{"formula": "Mg2SiO4", "sg": "Cmc21", "case": "external pressure of 10 GPa", "lab value": "Mg2SiO4 (spinel, Fd-3m) at ambient pressure: highest zone-centre phonon 837 cm⁻¹ (powder, micro-Raman)", "xc": "GGA-PBEsol", "remark": "without LO-TO splitting", "top optical phonon [cm⁻¹]": 918}
{"formula": "ordered Cd0.25Zn0.75S0.75Te0.25", "sg": "P3m1", "case": "[1-100] axis strained uniaxially by +1.5%", "xc": "GGA-PBEsol", "remark": "without LO-TO splitting", "top optical phonon [cm⁻¹]": 329}
{"formula": "InAsO4", "sg": "I41/a", "xc": "GGA-PBEsol", "calculated smallest direct gap [eV]": 1.387}
{"formula": "K4NiP2S8", "sg": "P-1", "xc": "HISS+SOC", "calculated smallest direct gap [eV]": 3.684}
{"formula": "Zr5GeTa2C2", "sg": "I4/mmm", "xc": "GGA-PBEsol", "energy of formation [eV per atom]": -0.03}
{"formula": "MnGe4S2Se3", "sg": "R3m", "xc": "PET-OMat-S (machine-learned potential)", "remark": "not the ground state; without LO-TO splitting", "top optical phonon [cm⁻¹]": 252}
{"formula": "LiAgGa2Se4", "sg": "I-4", "xc": "GGA-PBEsol", "remark": "without LO-TO splitting", "top optical phonon [cm⁻¹]": 338}
{"formula": "LiCdAlTe3", "sg": "Cm", "xc": "WC", "energy of formation [eV per atom]": -0.55}
{"formula": "RuCu8", "sg": "I4/mmm", "case": "at 6 GPa", "xc": "PET-MAD-S 1.6 (machine-learned potential)", "lowest optical phonon at the zone centre (negative if imaginary) [cm⁻¹]": 141.9}
{"formula": "Mg3STe2", "sg": "Imm2", "xc": "MS2", "remark": "doubtful: it includes the strain energy of another functional's geometry", "energy of formation [eV per atom]": -1.13}
{"formula": "Fe9Ge", "sg": "C2/m", "xc": "GGA-PBEsol", "energy of formation [eV per atom]": -0.06}
{"formula": "BaLaCuSe3", "sg": "Cmcm", "xc": "WC", "volume [Å³ per atom]": 27.2}